At the r2SCAN level, Ga2NiRh3 (Cmmm, #65) (remark: without LO-TO splitting) shows a highest Γ-point phonon frequency of 250 cm⁻¹.

According to r2SCAN, YFe2GeSi (I4mm) (+1.5% biaxial strain in the (001) plane, other dimensions held) (remark: doubtful: it relaxed to a cell whose proportions differ from the given one's by over 8%) has a magnetic moment of 1.03 μ_B/atom.

According to LDA, Pd8Te (I4/mmm) has a computed bandgap energy of 0.00 eV.

At the MACE-MPA-0 (machine-learned potential) level, SnGeMo2O8 (Imm2) (remark: not the ground state) shows a B0 of 202 GPa.

According to r2SCAN, MgHg2Se2Te (Cm) has a ρ_calc of 6.479 g/cc, a nearest-neighbor distance averaged over all atoms of 2.652 Å, a lattice parameter a of 14.59 Å, a unit-cell parameter b of 4.439 Å, a length of lattice vector c of 6.195 Å and a ∠(a, c) of the conventional cell of 114.7 deg.

At the r2SCAN level, La2Zn2I (P-6m2) shows a c-axis resistivity–mean free path product of 15.98 10⁻¹⁶ Ω m².

According to LDA (VWN), AlAg2Pd2 (I4/mmm, #139) has a N(E) within ~0.2 eV of EF of 0.273 states/eV per atom.

According to r2SCAN+D3(BJ), AsS2 (C2/m, #12) has a mean distance between the arsenic site and the 5 closest atoms of 2.530 Å.

At the MACE-MPA-0 (machine-learned potential) level, InPd3 (Pm-3m, #221) ((111)-plane biaxial strain: -1.5%) shows an E_strained − E_unstrained of 5.345 meV per atom and a ⟨σ∥⟩ (tension positive) of -3.519 GPa.

As measured, BaAgP (P63/mmc) has a volume of 25.76 Å³/atom (diffraction). According to vdW-DF2, BaAgP (I41md) has an average volume per atom of 28.9 Å3/atom.

According to HISS, ErAgTe2 (R-3m, #166) has a magnetic moment of 0.75 μ_B/atom.

According to HSE12s+SOC, Co2ZrLaSi2 (P-3m1, #164) ((0001)-plane biaxial strain: -2%) has an average volume per atom of 17.9 Å3/atom.